DFT results

* RhSb (#198): HSE03 volume per atom 18 Å³ per atom [expt.: RhSb (Pnma): volume 18.23 Å³/atom (diffraction)]
* MoPt2 (#71), -3% uniaxial strain parallel to [010]: optB88-vdW mean density of states in a window of roughly ±0.2 eV centred on EF 0.644 states/eV per atom, avg. Fermi velocity vF 4.938 10⁵ m/s, strain energy 10.55 meV atom⁻¹, uniaxial stress (tension positive) -7.282 GPa
* YTeBr (#129): hybrid DFT (HSE06) calculated smallest valence-to-conduction band gap at the same k-point 1.393 eV
* Fe2NiPd (Cmmm): PBEsol+SOC net magnetization 1.6 μ_B/atom